Simulation summary

With r2SCAN, we obtain for Ru5Ir in R32 (-2% [11-20] uniaxial strain) a lattice constant a of 4.698 Å, a lattice constant c of 12.91 Å, a density of 14.28 g/cm³, a mean distance to the nearest neighbour of 2.647 Å, a shortest distance from Ru to its first shell of neighbours of 2.645 Å and a longest distance from Ru to its first shell of neighbours of 2.733 Å. Calculations on Nb3CN2 in P-3m1 ((0001)-plane biaxial strain: +1.2%) with PBEsol yield a lattice constant a of 3.145 Å, a lattice constant c of 7.560 Å, a density of 8.174 g/cm³, a mean distance to the nearest neighbour of 2.199 Å, a shortest distance from C to its first shell of neighbours of 2.198 Å and a longest distance from C to its first shell of neighbours of 2.198 Å. Experiment gives SnTe (Fm-3m) a density of 6.5 g/cm³. With rev-vdW-DF2, we obtain for SnTe (tin telluride) in Cmcm a lattice constant a of 4.513 Å, a lattice constant b of 12.37 Å, a lattice constant c of 4.562 Å, a density of 6.423 g/cm³, a mean distance to the nearest neighbour of 2.944 Å and a shortest distance from Sn to another atom of 2.944 Å. With r2SCAN, we obtain for Hf3Si5C4Ge4 in P3m1 (pressurized to 5 GPa) a lattice constant a of 3.476 Å, a lattice constant c of 25.20 Å, a density of 6.391 g/cm³, a mean distance to the nearest neighbour of 2.108 Å and a mean distance from the Hf site to its first shell of neighbours of 2.099 Å. With rVV10, we obtain for WMoSTe3 in P3m1 a lattice constant a of 3.505 Å, a lattice constant c of 13.79 Å, a density of 7.861 g/cm³ and a mean distance to the nearest neighbour of 2.671 Å. Calculations on In2AlGaO6 in R3 with PBE yield a lattice constant a of 5.290 Å, a lattice constant c of 13.94 Å, a density of 6.226 g/cm³ and a mean distance to the nearest neighbour of 1.996 Å. Calculations on Pt5Ir3Si8 in Pm (pressurized to 4.5 GPa) with PBEsol yield a lattice constant a of 5.417 Å, a lattice constant b of 3.548 Å, a lattice constant c of 11.89 Å, a density of 12.91 g/cm³, a mean distance to the nearest neighbour of 2.400 Å and a mean distance from the Ir site to its 10 nearest neighbours of 2.617 Å. With PBEsol, we obtain for Rb2PtCl4 (rubidium tetrachloroplatinate) in P4/mmm (+3% [110] uniaxial strain) (remark: doubtful) a lattice constant a of 7.218 Å and a mean transverse strain of -1.024 %. Experimentally, Sc7Cl10 (C2/m) has a = 18.62, b = 3.537, c = 12.25 Å (single crystal, single-crystal X-ray diffraction, on the paper's own axes). With PBEsol, we obtain for Sc7Cl10 (heptascandium decachloride) in C2/m ((001)-plane biaxial strain: -1.5%) a lattice constant a of 18.50 Å, a lattice constant b of 3.446 Å, a lattice constant c of 12.34 Å, a density of 2.828 g/cm³, a mean distance to the nearest neighbour of 2.500 Å and a shortest distance from Sc to its first shell of neighbours of 2.419 Å. With PBEsol, we obtain for HfSi5C5Sn in P3m1 (pressurized to 10 GPa) a lattice constant a of 3.093 Å, a lattice constant c of 17.70 Å, a density of 5.636 g/cm³, a mean distance to the nearest neighbour of 1.936 Å, a shortest distance from Si to its first shell of neighbours of 1.816 Å and a longest distance from Si to its first shell of neighbours of 1.898 Å. With PBE, we obtain for IrNi3Ge2Si2 in Pm (pressurized to 3 GPa) a lattice constant a of 5.359 Å, a lattice constant b of 3.395 Å, a lattice constant c of 5.883 Å, a density of 8.837 g/cm³, a mean distance to the nearest neighbour of 2.344 Å and a mean distance from the Ir site to its 10 nearest neighbours of 2.601 Å. With PBEsol, we obtain for Ga4AsSb3 in R3m ((0001)-plane biaxial strain: +4.5%) a lattice constant a of 4.444 Å, a lattice constant c of 81.30 Å, a density of 5.153 g/cm³, a mean distance to the nearest neighbour of 2.603 Å, a shortest distance from Ga to its first shell of neighbours of 2.459 Å and a longest distance from Ga to its first shell of neighbours of 2.698 Å. Calculations on ScZnAlO4 in R3m ((0001)-plane biaxial strain: +1.5%) with LDA yield a lattice constant a of 3.237 Å, a lattice constant c of 24.71 Å, a density of 4.474 g/cm³, a mean distance to the nearest neighbour of 1.910 Å, a shortest distance from Zn to its first shell of neighbours of 1.926 Å and a longest distance from Zn to its first shell of neighbours of 1.972 Å. With PBEsol, we obtain for Hf3ZrC4 in Cmmm (+1.5% uniaxial strain along [100]) a lattice constant a of 6.635 Å, a lattice constant b of 9.220 Å, a lattice constant c of 3.256 Å, a density of 11.25 g/cm³, a mean distance to the nearest neighbour of 2.302 Å and a shortest distance from Hf to its first shell of neighbours of 2.294 Å. With PBEsol, we obtain for Al3NPAs in P3m1 a lattice constant a of 3.654 Å, a lattice constant c of 9.093 Å and a density of 3.172 g/cm³. With r2SCAN, we obtain for Pb2HfZrO6 in I4mm ((110)-plane biaxial strain: +1%) a lattice constant a of 5.845 Å, a lattice constant c of 8.536 Å, a density of 8.885 g/cm³, a mean distance to the nearest neighbour of 2.134 Å, a shortest distance from Hf to its first shell of neighbours of 1.972 Å and a longest distance from Hf to its first shell of neighbours of 2.272 Å. With PBEsol, we obtain for MnMoN2 in P-6m2 (pressurized to 3 GPa) a lattice constant a of 2.808 Å, a lattice constant c of 10.48 Å, a density of 8.308 g/cm³, a mean distance to the nearest neighbour of 2.062 Å, a shortest distance from N to its first shell of neighbours of 2.032 Å and a longest distance from N to its first shell of neighbours of 2.129 Å. Experiment gives unstrained Ta2O5 (phase not stated) a density of 8.2 g/cm³ (printed as specific gravity). With LDA, we obtain for Ta2O5 (tantalum pentoxide) in Pmm2 ((001)-plane biaxial strain: -0.8%) a lattice constant a of 3.783 Å, a lattice constant b of 7.185 Å, a lattice constant c of 6.191 Å, a density of 8.721 g/cm³, a mean distance to the nearest neighbour of 1.918 Å and a shortest distance from Ta to its first shell of neighbours of 1.905 Å. In the lab, CoSi2 (C1, Fm-3m) at ambient pressure shows a = 5.35 Å. In the lab, CoSi2 (cubic, Fm-3m) at ambient pressure shows a density of 4.95 g/cm³. Calculations on fluorite-type CoSi2 in Fm-3m (at 15 GPa) with r2SCAN yield a lattice constant a of 5.199 Å, a density of 5.441 g/cm³, a mean distance to the nearest neighbour of 2.251 Å, a shortest distance from Si to its first shell of neighbours of 2.251 Å, a longest distance from Si to its first shell of neighbours of 2.251 Å and a change in volume of -6.333 %. As measured, unstrained NaMnSb (Cu2Sb type, P4/nmm) has a = 4.478, c = 7.557 Å and a density of 4.39 g/cm³ (measured density). With PBEsol, we obtain for NaMnSb in P4/nmm (+1% uniaxial strain along [110]) a lattice constant a of 4.332 Å, a lattice constant c of 7.385 Å, a density of 4.786 g/cm³, a mean distance to the nearest neighbour of 2.857 Å, a shortest distance from Sb to its first shell of neighbours of 2.689 Å and a longest distance from Sb to its first shell of neighbours of 2.689 Å. Calculations on Ba3Al2TiO8 in Cm ((001)-plane biaxial strain: +1%) with PBEsol yield a lattice constant a of 14.42 Å, a lattice constant b of 3.863 Å, a lattice constant c of 7.794 Å, a density of 5.154 g/cm³, a mean distance to the nearest neighbour of 1.982 Å and a shortest distance from O to its first shell of neighbours of 1.766 Å. With PBE, we obtain for Fe3Ni4 in C2/m ((100)-plane biaxial strain: -1%) a lattice constant a of 10.93 Å, a lattice constant b of 2.502 Å, a lattice constant c of 6.124 Å, a density of 8.533 g/cm³, a mean distance to the nearest neighbour of 2.478 Å and a shortest distance from Fe to its first shell of neighbours of 2.477 Å. Calculations on PbHfO2S in Pmm2 (pressurized to 16 GPa) with PBEsol yield a lattice constant a of 3.978 Å, a lattice constant b of 4.842 Å, a lattice constant c of 3.991 Å, a density of 9.716 g/cm³, a mean distance to the nearest neighbour of 2.237 Å and a shortest distance from O to its first shell of neighbours of 1.985 Å. Calculations on Cu5CrF8 in R-3m with PBE+U yield a lattice constant a of 5.987 Å and a lattice constant c of 18.99 Å.